When orthorhombic Co<sub>2</sub>PdPt in Cmmm (without spin polarization) is calculated with GGA-PBEsol, the calculated energy band gap is 0.0 eV.
We ran HSE06@PBE on trigonal S<sub>2</sub>Se<sub>2</sub>SnZr in P3m1 (+2% strain along [1-100], no Poisson relaxation) and found that its calculated energy band gap is 1.3 eV.
When W3MoO12 in Pmm2 (+3% uniaxial strain along [001]) is calculated with HSE06@PBE, the calculated energy band gap is 2.0 eV.
We ran GGA-PBE on tetragonal CdCl<sub>6</sub>HgK<sub>2</sub> in P4/mmm (P = 3 GPa) and found that its calculated energy band gap is 0.4 eV.
When hexagonal CdSe<sub>2</sub>Zn in P6<sub>3</sub>mc is calculated with HSE06@PBE, the calculated energy band gap is 1.6 eV. As measured, CdSe2Zn (alloy, F-43m) has a band gap of 2.1 eV (experimental value quoted from Adachi's 2009 compilation).
When rock-salt LiBr in Fm-3m (at 1 GPa) is calculated with HSE, the calculated energy band gap is 6.4 eV. As measured, LiBr (Fm-3m) at ambient pressure has an optical gap of 7.2 eV (lowest absorption peak).
We ran r²SCAN+rVV10 on HgO in P3221 (-0.75% biaxial strain in the (0001) plane) and found that its calculated energy band gap is 1.4 eV. When unstrained HgO (Pnma) is measured, the band gap is 1.9 eV (powder).
When orthorhombic N<sub>2</sub>O<sub>3</sub>Zr<sub>3</sub> in Cmc2<sub>1</sub> (+1% biaxial strain parallel to (100)) is calculated with LDA, the calculated energy band gap is 2.8 eV.